First-principles data

| formula | symmetry | measured | method | calculated band gap [eV] |
|---|---|---|---|---|
| antimony(III) oxychloride | C2/c | - | r2SCAN+rVV10 | 3.2 |
| NaLi₂Zn₃P₃ | Imm2 | - | HSE06 | 2.0 |
| Th₂PoO₆ | Imm2 | - | r2SCAN | 3.9 |
| Zn₃ONBr | P3m1 | - | HSE06 | 0.0 |
| HfSe2 | P-3m1 | band gap = 1.1 eV | HSE06+D3 | 0.8 |
| Na2As2SeS3 | P1 | - | HSE06 | 2.0 |
| potassium tribromide | Pnma | - | r2SCAN | 2.4 |
| Tl₅BiO₄ | C2/m | - | HSE06 | 0.0 |
| CsScGeCl₆ | F4̄3m | - | HSE06 | 4.2 |
| CaAc₂Te₇ | Pmmn | - | r2SCAN+rVV10 | 0.0 |
| Li₄Zn₃O₅ | C2 | - | HSE06 | 3.9 |
| Ba₂LaNbO₆ | P2₁/c | - | HSE06 | 4.6 |
| CaSbIO₇ | Imma | - | HSE06 | 2.9 |
| Sr₃Ti₄P₂O₆ | P4/mbm | - | r2SCAN | 0.0 |
| BaSrTh2N4 | P-6m2 | - | HSE06 | 1.5 |
| KBaAs | F4̄3m | - | evGW0 | 2.0 |